Within LDA, OSSi (#24) is found to have a volume per atom of 17.6 Å³ per atom.

Within SCAN+rVV10, Au2SnTe3 (Cmc21) (remark: doubtful: the cells may differ in a second way, such as a distortion that only some of them made, so their differences needn't come from the stated change) is found to have a formation energy of -0.08 eV per atom.

Within r2SCAN, Ca$_{2}$Se$_{5}$W (#5) is found to have an orientationally averaged effective hole mass (harmonic average) of 1.104 m_0.

Within PBEsol, chalcostibite copper antimony disulphide (external pressure of 8 GPa) (remark: without LO-TO splitting) is found to have an ω$_{max}$(Γ) of 397 cm-1. In the lab, CuSbS2 (chalcostibite, Pnma) shows a highest zone-centre phonon of 335 cm⁻¹ (film, Raman).